Calculated properties

WNb$_2$Mo$_3$ (space group Amm2) was studied in PET-MAD-S 1.6 (machine-learned potential) (remark: without LO-TO splitting), where its top optical phonon equals 217 cm-1. La$_2$RhSe (space group R$\bar{3}$m) was studied in HSE06 hybrid DFT, where its volume equals 27.6 Å³/atom. Within DFT (PBEsol), TiSi3C4 (space group P-4m2) (at 16 GPa) is found to have a lowest optical phonon at the zone centre (negative if imaginary) of 164.8 cm⁻¹ and a lattice thermal conductivity along the c axis at 300 K of 40.88 W/(m K). InGa4N2As3 (space group R3m) was studied in DFT (PBEsol), where its volume equals 18.8 Å³/atom. RbScO$_2$ (space group I$\bar{4}$2d) (under an applied pressure of 3 GPa) was studied in LDA (VWN) (remark: doubtful: it includes the strain energy of another functional's geometry), where its enthalpy relative to the P63/mmc structure equals 144.6 meV/atom. Within PET-OMat-S (machine-learned potential), TiMnRhGe (space group F$\bar{4}$3m) (remark: without LO-TO splitting) is found to have a top optical phonon of 251 cm-1. Within HSE06 hybrid DFT, CsRbPb$_2$STe$_2$ (space group Cm) is found to have a computed band gap of 1.37 eV. CsTlSe (space group C2/m) was studied in r2SCAN meta-GGA (remark: doubtful), where its hole mass (harmonic mean over directions) equals 2.244 m_e. TiGeO$_4$ (space group Cmmm) was studied in PET-OMAD-S (machine-learned potential), where its volume equals 9.9 Å³/atom. Within GAM, Hf$_5$Se (space group C2/m) is found to have an energy of formation of -0.01 eV/atom. Zr$_2$S (space group P$\bar{3}$m1) was studied in r2SCAN-L, where its density of states within about 0.2 eV of the Fermi level equals 0.356 states/eV per atom and its mean Fermi velocity equals 3.849 10⁵ m/s. BaSrLaNbO$_6$ (space group Cm) was studied in MACE-MPA-0 (machine-learned potential), where its energy of formation equals -3.13 eV/atom. ScNi4Ga (space group Cmmm) was studied in SevenNet-0 (machine-learned potential), where its shear modulus (Hill average) equals 61.41 GPa, its Young's modulus (Hill average) equals 162.6 GPa, its Poisson's ratio (Hill average) equals 0.324, its longitudinal speed of sound in a polycrystal equals 5.721 km/s, its transverse speed of sound in a polycrystal equals 2.919 km/s and its elastic Debye temperature equals 409.8 K. Within PET-OMat-S (machine-learned potential), hexagonal Pt$_2$Si is found to have an energy of formation of -0.63 eV/atom. As measured, Pt2Si (I4/mmm) has a formation enthalpy of -0.737 eV/atom (298 K). Cd$_2$Zn$_2$Se$_3$Te (space group Cm) was studied in DFT (PBEsol), where its lowest optical phonon at the zone centre (negative if imaginary) equals 38.26 cm⁻¹. Within PET-OMat-S (machine-learned potential), W$_3$N (space group P6$_3$22) is found to have a volume of 13.5 Å³/atom. ScGe (space group Cmcm) was studied in r2SCAN meta-GGA, where its longest distance from Ge to its first shell of neighbours equals 3.037 Å. Within PET-OMat-S (machine-learned potential), MgZnSn$_2$As$_4$ (space group I$\bar{4}$) ((100) plane strained biaxially by +1%) is found to have an energy relative to the unstrained cell of 1.139 meV/atom and a mean in-plane stress, positive in tension of 0.643 GPa. Pb$_3$ZnS$_4$ (space group Amm2) was studied in DFT-LDA, where its energy of formation equals -0.53 eV/atom. Within rMS-RPBEl, Au$_2$AgZn (space group P4/mmm) is found to have a volume of 16.4 Å³/atom. Mg2YPt2 (space group I4/mmm) was studied in PET-OMat-S (machine-learned potential), where its lowest optical phonon at the zone centre (negative if imaginary) equals 75.90 cm⁻¹. Within HSEsol+SOC, BaGeF$_6$ (space group R$\bar{3}$) is found to have a computed smallest direct gap of 9.068 eV, an elastic constant C11 of 17.60 GPa, an elastic constant C12 of -1.91 GPa, an elastic constant C13 of 2.21 GPa, an elastic constant C33 of 29.21 GPa and an elastic constant C44 of 15.40 GPa. Within HISS, body-centered cubic SF$_6$ (under an applied pressure of 8 GPa) is found to have a computed band gap of 11.11 eV. Cd$_3$Zn$_2$S$_4$Se (space group R3m) was studied in DFT-LDA, where its computed band gap equals 0.81 eV. Within DFT (PBEsol), YGaSi$_2$ (space group P4/mmm) is found to have a lowest optical phonon at the zone centre (negative if imaginary) of -88.50 cm⁻¹. Pb4Cd2Se5Te (space group P-3m1) (+1.5% biaxial strain in the (0001) plane) was studied in HSE06 hybrid DFT, where its lowest optical phonon at the zone centre (negative if imaginary) equals 17.72 cm⁻¹. Ba$_2$Sb$_2$O$_5$ (space group P2$_1$/c) was studied in DFT (PBEsol), where its computed band gap equals 1.62 eV. Within DFT (PBEsol), half-Heusler ScAuSn (space group F-43m) (-1% uniaxial strain along [001]) is found to have a volume of 21.9 Å³/atom. As measured, unstrained ScAuSn (F-43m) has a volume of 22.04 Å³/atom (diffraction). Sn$_2$Ge$_3$SeTe$_4$ (space group R3m) ((11$\bar{2}$0) biaxial strain, ε$_∥$ = -2.4%, ε$_⊥$ = 0) was studied in rVV10, where its computed band gap equals 0.30 eV. AlInPBi (space group Pmm2) was studied in PET-MAD-S 1.6 (machine-learned potential), where its shear modulus (Hill average) equals 24.93 GPa, its Young's modulus (Hill average) equals 64.78 GPa, its Poisson's ratio (Hill average) equals 0.299, its longitudinal speed of sound in a polycrystal equals 3.953 km/s, its transverse speed of sound in a polycrystal equals 2.117 km/s and its elastic Debye temperature equals 230.5 K. Li4Br2IClF4 (space group Amm2) was studied in HSE06 hybrid DFT, where its computed smallest direct gap equals 2.107 eV. Within vdW-DF3-opt1, SrHfIrAl (space group F-43m) is found to have a computed band gap of 0.63 eV.